We ran PBE+U on K2CoMnF8 in #14 and found that its magnetic moment is 0.00 μB/atom.
We ran DFT-r2SCAN on MgMnTe2 in #115 (+2.4% axial strain in the [001] direction) and found that its magnetic moment is 0.00 μB/atom.
When cobalt monoxide in #119 (+3.6% shear deformation between [110] and [001]) is calculated with PBEsol+U, the magnetic moment is 0.00 μB/atom.
We ran PBE+U on KMn2F5 in Imma and found that its magnetic moment is 0.00 μB/atom.
When Fe2CoNi in #47 is calculated with DFT (LDA), the magnetic moment is 1.61 μB/atom.
We ran r²SCAN+rVV10 on VW2NbS8 in #25 (+2% axial strain in the [100] direction) and found that its magnetic moment is 0.15 μB/atom.
When sodium manganese(III) oxide in #12 (with the lattice vectors of NaNiO2) is calculated with DFT-HSE06, the magnetic moment is 1.00 μB/atom.
When FeCoSn2 in #191 (biaxially strained by +3.6% in the (0001) plane, cell otherwise fixed) is calculated with DFT-PBEsol, the magnetic moment is 0.48 μB/atom.
When ZrReS4 in #187 is calculated with DFT-r2SCAN (remark: doubtful), the magnetic moment is 0.04 μB/atom.
When MnPtGa in P63/mmc (-1% uniaxial strain along [1-100]) is calculated with DFT-PBEsol, the magnetic moment is 1.12 μB/atom. As measured, MnPtGa (P63/mmc) has a net moment of 1.1 μB/atom (saturated by a field of about 0.5 T along c, from 2 to 50 K, by magnetometry, on a single crystal).
When a 2D form of HfVS4 (+1.6% in-plane uniaxial strain perpendicular to the shortest lattice vector) is calculated with r²SCAN+rVV10, the magnetic moment is 0.17 μB/atom.
We ran BLYP on Ru2FeBi in #225 and found that its magnetic moment is 1.14 μB/atom.
When CrMnSi2 in Pmn21 is calculated with DFT (LDA), the magnetic moment is 0.24 μB/atom.
When NiFe in #187 is calculated with TPSS, the magnetic moment is 1.57 μB/atom. In the lab, Fe0.5Ni0.5 (alloy, Fm-3m) shows a saturation moment per atom of 1.56 μB (single crystal, 300 K, disordered, volume magnetization).
We ran DFT (LDA) on layered perovskite SRO214 (+2% axial strain in the [100] direction) and found that its magnetic moment is 0.00 μB/atom.
When MnNBr in #65 (under an applied pressure of 6 GPa) is calculated with revPBE, the magnetic moment is 0.94 μB/atom.